formula, symmetry, system, method, remark, result, measured
rhombohedral FePbIn2Cl6, "R-3, #148", -, r2SCAN, -, density 4.152 g/cm³; mean distance to the nearest neighbour 2.649 Å; lattice constant a 7.578 Å; lattice constant c 17.02 Å; mean distance from the Fe site to its 6 nearest neighbours 2.466 Å, -
orthorhombic Mo3C2, "Cmcm, #63", -, PBEsol, -, density 9.317 g/cm³; mean distance to the nearest neighbour 2.122 Å; lattice constant a 2.965 Å; lattice constant b 9.914 Å; lattice constant c 7.563 Å; mean distance from the Mo site to its 4 nearest neighbours 2.167 Å, -
Bi2TaAsO8, P2/c, -, r2SCAN, -, density 7.387 g/cm³; mean distance to the nearest neighbour 1.873 Å; lattice constant a 6.155 Å; lattice constant b 10.41 Å; lattice constant c 6.200 Å; β of the conventional cell 114.9 °, -
tetragonal Au3Pt4Cr, "I4/mmm, #139", -, PBEsol, -, density 19.13 g/cm³; mean distance to the nearest neighbour 2.748 Å; lattice constant a 3.958 Å; lattice constant c 15.77 Å; mean distance from the Au site to its 12 nearest neighbours 2.810 Å, -
cubic Pb3Y, "Pm-3m, #221", -, r2SCAN, -, density 10.29 g/cm³; mean distance to the nearest neighbour 3.436 Å; lattice constant a 4.859 Å; mean distance from the Y site to its 12 nearest neighbours 3.436 Å, a = 4.823 Å (diffraction)
hexagonal Co3GeTe2, "P6_3/mmc, #194", -, r2SCAN+rVV10, -, density 7.828 g/cm³; mean distance to the nearest neighbour 2.437 Å; lattice constant a 3.899 Å; lattice constant c 16.26 Å; mean distance from the Co site to its first shell of neighbours 2.535 Å, -
cubic SnIr7, "Fm-3m, #225", -, r2SCAN, -, density 20.45 g/cm³; mean distance to the nearest neighbour 2.760 Å; lattice constant a 7.806 Å; mean distance from the Sn site to its 12 nearest neighbours 2.760 Å, -
tetragonal AlRb3F6, "I4/mmm, #139", -, HSE06, -, density 3.527 g/cm³; mean distance to the nearest neighbour 2.093 Å; lattice constant a 6.337 Å; lattice constant c 9.316 Å; mean distance from the Rb site to its first shell of neighbours 2.717 Å, -
tetragonal AlCr6Si, "P4/mmm, #123", -, r2SCAN, doubtful, density 5.982 g/cm³; mean distance to the nearest neighbour 2.539 Å; lattice constant a 4.128 Å; lattice constant c 5.978 Å; mean distance from the Cr site to its 12 nearest neighbours 2.672 Å, -
tetragonal Sc2Sr2O5, "P4/mmm, #123", -, HSE06, -, density 4.423 g/cm³; mean distance to the nearest neighbour 2.175 Å; lattice constant a 4.062 Å; lattice constant c 7.852 Å; mean distance from the Sc site to its 5 nearest neighbours 2.037 Å, -
Pt2P, P4/mmm, -, r2SCAN, -, density 14.68 g/cm³; mean distance to the nearest neighbour 2.512 Å; lattice constant a 3.825 Å; lattice constant c 3.256 Å; mean distance from the Pt site to its 4 nearest neighbours 2.512 Å, -
monoclinic PbGe2S3, "P2_1/m, #11", -, PBEsol, -, density 5.781 g/cm³; mean distance to the nearest neighbour 2.587 Å; lattice constant a 6.671 Å; lattice constant b 3.860 Å; lattice constant c 10.26 Å; β of the conventional cell 102.6 °, -
cubic inverse perovskite Ca3GeO, -, +1% isotropic strain within the (001) plane, r2SCAN, -, density 3.254 g/cm³; mean distance to the nearest neighbour 2.561 Å; shortest distance from O to its first shell of neighbours 2.349 Å; longest distance from O to its first shell of neighbours 2.381 Å; strain normal to the (001) plane -0.361 %, -
orthorhombic AuPt3Ce4, "Pmm2, #25", -, PBEsol, -, density 12.13 g/cm³; mean distance to the nearest neighbour 2.923 Å; lattice constant a 3.790 Å; lattice constant b 4.437 Å; lattice constant c 10.93 Å; mean distance from the Ce site to its 7 nearest neighbours 3.012 Å, -
orthorhombic GaCuTiMg, "Pmmm, #47", -, PBEsol, -, density 5.589 g/cm³; mean distance to the nearest neighbour 2.676 Å; lattice constant a 3.429 Å; lattice constant b 4.111 Å; lattice constant c 4.331 Å; mean distance from the Cu site to its 12 nearest neighbours 2.808 Å, -
rhombohedral Mo3Hf4, "R-3m, #166", -, r2SCAN, -, density 12.64 g/cm³; mean distance to the nearest neighbour 2.817 Å; lattice constant a 4.625 Å; lattice constant c 21.32 Å; mean distance from the Hf site to its 8 nearest neighbours 2.914 Å, -
hexagonal Ni2Ru3Y, "P6/mmm, #191", -, PBEsol, -, density 9.404 g/cm³; mean distance to the nearest neighbour 2.579 Å; lattice constant a 5.027 Å; lattice constant c 4.111 Å; mean distance from the Ru site to its 8 nearest neighbours 2.515 Å, -
orthorhombic VSe5, "Cmcm, #63", magnetic moments reversed on every other (001) plane, r2SCAN+D3(BJ), -, density 5.204 g/cm³; mean distance to the nearest neighbour 2.472 Å, -
trigonal SnAl2CaO6, "P-3m1, #164", -, HSE06+D3, -, density 4.593 g/cm³; mean distance to the nearest neighbour 1.904 Å; lattice constant a 3.351 Å; lattice constant c 11.48 Å; mean distance from the Ca site to its 6 nearest neighbours 2.313 Å, -
COTe, R3m, -, HSE06+D3, -, density 2.850 g/cm³; mean distance to the nearest neighbour 1.413 Å; lattice constant a 7.056 Å; lattice constant c 6.309 Å; mean distance from the Te site to its first shell of neighbours 1.926 Å, -
SiCl3At, Pmn21, -, HSE06+D3, -, density 2.997 g/cm³; mean distance to the nearest neighbour 2.122 Å; lattice constant a 8.350 Å; lattice constant b 7.207 Å; lattice constant c 6.343 Å; mean distance from the Cl site to its first shell of neighbours 2.029 Å, -
SnVF5, Immm, spins alternating (110) planes, r2SCAN, -, density 3.880 g/cm³; mean distance to the nearest neighbour 1.982 Å, -
BiNSe2F6, Cmmm, -, HSE06+D3, -, density 4.111 g/cm³; mean distance to the nearest neighbour 1.887 Å; lattice constant c 6.378 Å; mean distance from the Se site to its first shell of neighbours 1.629 Å, -
Ti2CrCoPt2Al2, Pmmm, -, PBEsol, -, density 9.939 g/cm³; mean distance to the nearest neighbour 2.570 Å, -
BaFeO2H, P4/mmm, -, PBEsol, -, density 6.522 g/cm³; mean distance to the nearest neighbour 2.085 Å; lattice constant a 3.885 Å; lattice constant c 3.816 Å; mean distance from the Fe site to its 6 nearest neighbours 1.931 Å, -
tetragonal PtRh2Lu3, "P4/mmm, #123", -, r2SCAN, -, density 13.53 g/cm³; mean distance to the nearest neighbour 2.904 Å; lattice constant a 3.353 Å; lattice constant c 10.10 Å; mean distance from the Lu site to its 8 nearest neighbours 2.908 Å, -
tetragonal Pd4CdSr2Sb3, "P-4m2, #115", -, r2SCAN, -, density 7.743 g/cm³; mean distance to the nearest neighbour 2.823 Å; lattice constant a 4.641 Å; lattice constant c 10.74 Å; mean distance from the Cd site to its 4 nearest neighbours 2.705 Å, -
orthorhombic Cr5Ta, "Cmmm, #65", -, PBEsol, -, density 9.941 g/cm³; mean distance to the nearest neighbour 2.436 Å; lattice constant a 4.135 Å; lattice constant b 12.24 Å; lattice constant c 2.911 Å; mean distance from the Ta site to its 8 nearest neighbours 2.560 Å, -
tetragonal WHg3N4, "I-42m, #121", -, PBEsol, -, density 11.03 g/cm³; mean distance to the nearest neighbour 2.035 Å; lattice constant a 5.055 Å; lattice constant c 9.920 Å; mean distance from the Hg site to its 4 nearest neighbours 2.290 Å, -
MgHg2Zn2Te5, C222, -, HSE06, -, density 6.121 g/cm³; mean distance to the nearest neighbour 2.732 Å; lattice constant a 6.375 Å; lattice constant b 31.87 Å; lattice constant c 6.379 Å, -
Rb2Ag2SnSe4, C222, -, HSE06, -, density 4.628 g/cm³; mean distance to the nearest neighbour 2.827 Å; lattice constant a 6.543 Å; lattice constant b 13.88 Å; lattice constant c 6.489 Å; mean distance from the Sn site to its 4 nearest neighbours 2.538 Å, -
Cd3HfSe2Br6, P21/c, -, PBEsol, -, density 5.275 g/cm³; mean distance to the nearest neighbour 2.580 Å; lattice constant a 6.838 Å; lattice constant b 7.833 Å; lattice constant c 13.55 Å; β of the conventional cell 90.02 °, -